Calculations on Ca2BN (Cmcm) with r2SCAN meta-GGA yield a largest atomic moment of 0.22 μB, a magnetisation of 0.00 T, a size of the spin polarisation at Fermi level of 0.00 % and a lead of parallel spins over the best other order of -10 meV per magnetic atom.

With r²SCAN+rVV10, we obtain for LiScSb (P4/nmm) a largest atomic moment of 0.20 μB, a magnetisation of 0.00 T, a size of the spin polarisation at Fermi level of 0.00 % and a lead of parallel spins over the best other order of -6 meV per magnetic atom.

With DFT (PBEsol), we obtain for iron digermanide (I4/mcm) a largest atomic moment of 1.28 μB, a magnetisation of 0.00 T, a size of the spin polarisation at Fermi level of 0.00 % and a lead of parallel spins over the best other order of -23 meV per magnetic atom. In the lab, it shows an ordered moment of 1.2 μB (for Fe).

With r2SCAN meta-GGA, we obtain for C8RhSc15 (P3m1) a largest atomic moment of 0.11 μB, a magnetisation of 0.00 T, a size of the spin polarisation at Fermi level of 44 % and a lead of parallel spins over the best other order of 31 meV per magnetic atom.

With r2SCAN meta-GGA, we obtain for Ba8FeNb7O28 (Cm) (remark: the magnetic order is undecided) a largest atomic moment of 2.08 μB, a magnetisation of 0.04 T and a lead of parallel spins over the best other order of 0.0 meV per magnetic atom.

With r2SCAN meta-GGA, we obtain for UMoSi (Pnma) a largest atomic moment of 1.48 μB, a magnetisation of 0.39 T, a size of the spin polarisation at Fermi level of 15 % and a lead of parallel spins over the best other order of 11 meV per magnetic atom.

With r2SCAN meta-GGA, we obtain for Hf15O32W (Cm) (remark: the magnetic order is undecided) a largest atomic moment of 0.84 μB, a magnetisation of 0.05 T and a lead of parallel spins over the best other order of 0.0 meV per magnetic atom.

With r²SCAN0, we obtain for Cs24O24Pr7W (Cm) (remark: 4f moments left out; the magnetic order is undecided) a largest atomic moment of 0.22 μB and a magnetisation of 0.01 T.

With r²SCAN+rVV10, we obtain for stannite-type Cu2GeMnTe4 a largest atomic moment of 4.32 μB, a magnetisation of 0.00 T and a lead of parallel spins over the best other order of -14 meV per magnetic atom.

Calculations on AlCa7Mo8O32 (P1) with r²SCANh (remark: the magnetic order is undecided) yield a largest atomic moment of 0.40 μB and a magnetisation of 0.02 T.

Calculations on CaCoOTe (P63mc) with r²SCAN+rVV10 yield a largest atomic moment of 2.02 μB, a magnetisation of 0.00 T and a lead of parallel spins over the best other order of -92 meV per magnetic atom.

Calculations on Ni3PrSb2 (C2/m) with r2SCAN meta-GGA (remark: 4f moments left out; the magnetic order is undecided) yield a largest atomic moment of 0.19 μB, a magnetisation of 0.02 T, a size of the spin polarisation at Fermi level of 19 % and a lead of parallel spins over the best other order of -1 meV per magnetic atom.